First-principles data

DFT (PBEsol) gives tetragonal Al5RhRu5Nb [I-4m2] a K_0 of 227 GPa. DFT (r2SCAN) gives tetragonal Cu3Fe [I4/mmm] a K_0 of 157 GPa. MACE-MPA-0 (machine-learned potential) predicts that trigonal Sn2NiCoCu [P3m1] has a K_0 of 111 GPa. DFT (r2SCAN) predicts that hexagonal AuYSi [P63/mmc] (keeping the YCuSi lattice) has a K_0 of 164 GPa. DFT (PBEsol) gives cubic WYF6 [Fm-3m] a K_0 of 94 GPa. MEAM (force field) predicts that rhombohedral CoFe6 [R-3m] has a K_0 of 187 GPa. DFT (r2SCAN) predicts that tetragonal CdNi3 [I4/mmm] has a K_0 of 164 GPa. rev-vdW-DF2 predicts that rhombohedral CdSe [R-3m] has a K_0 of 26 GPa. In the lab, CdSe (wurtzite, P63mc) shows a bulk modulus of 53 GPa. MACE-MPA-0 (machine-learned potential) gives tetragonal Ru9CrV2 [P4/mmm] a K_0 of 263 GPa. SevenNet-0 (machine-learned potential) gives tetragonal SnPt2Zr [P42/mmc] (remark: doubtful: it relaxed to a cell whose proportions differ from the given one's by over 8%) a K_0 of 133 GPa. PET-OMAD-S (machine-learned potential) predicts that GaAl4BP6 [P3m1] (on the lattice of GaAl4BAs6) has a K_0 of 50 GPa. DFT (r2SCAN) predicts that CuTi4Al5 [P4/mmm] has a K_0 of 123 GPa. PET-OMAD-S (machine-learned potential) gives YBiC3N6 [Cm] a K_0 of 95 GPa. DFT (PBEsol) gives trigonal AlGa5Sb3As3 [P3m1] a K_0 of 58 GPa. MACE-MPA-0 (machine-learned potential) predicts that Lu3In5 [Cmmm] has a K_0 of 52 GPa. DFT (r2SCAN) predicts that trigonal InNi2CoSb [P3m1] has a K_0 of 142 GPa.